## La1 Lu1 O3 (space group P3m1)
r²SCAN results
mean atomic volume: 14.6 Å³ per atom

## Co3Ni (space group P63/mmc)
MACE-MPA-0 (machine-learned potential) results
mean atomic volume: 10.9 Å³ per atom

## Ba1 Pb2 Zn1 (space group I4/mmm), +1.5% strain applied along the [110] axis
SOGGA11 results
mean atomic volume: 30.7 Å³ per atom

## Na1 S4 Sn2 Y1 (space group P2/m)
GGA-PBEsol results
mean atomic volume: 22.9 Å³ per atom

## Al1 Ir1 Li2 (space group I4/mmm)
AM05 results
mean atomic volume: 13.6 Å³ per atom

## Fr1 Rb2 Ta1 Te4 (space group P4̄2m), P222 ordered phase, 67% dissimilar pairs
PET-MAD-S 1.6 (machine-learned potential) results
mean atomic volume: 46.1 Å³ per atom

## As5 In6 P1 (space group R3)
HSE06 results
mean atomic volume: 27.9 Å³ per atom

## 9R-ZnS (space group R3m)
WC results
mean atomic volume: 19.6 Å³ per atom
measured: ZnS (16-layer polytype, P63mc): volume = 19.78 Å³/atom (diffraction)

## C1 Te2 (space group Cmce), at 4 GPa
HSE06+D3(BJ) results
mean atomic volume: 22.0 Å³ per atom

## CsNa2As (space group R-3m)
HSE06 results
mean atomic volume: 34.6 Å³ per atom

## Ge3 Ti2 Zr2 (space group C2/m)
GGA-PBEsol results
mean atomic volume: 19.5 Å³ per atom

## Ba2TaO4 (space group I4/mmm)
MACE-MPA-0 (machine-learned potential) results
mean atomic volume: 16.9 Å³ per atom

## S (space group P2₁/c), -1.2% strain applied along the [001] axis
PET-OMAD-S+D3(BJ) (machine-learned potential) results
mean atomic volume: 21.9 Å³ per atom
measured: unstrained S (Fddd): volume = 25.76 Å³/atom (298 K, diffraction)

## C6 Hf1 Si4 Zr1 (space group Cm)
HSE06 results
mean atomic volume: 12.0 Å³ per atom

## HfZrSnSe6 (space group P3m1), at 1.5 GPa
GGA-PBEsol results
mean atomic volume: 23.7 Å³ per atom

## InAl3AsSb3 (space group Amm2)
TM results
mean atomic volume: 28.6 Å³ per atom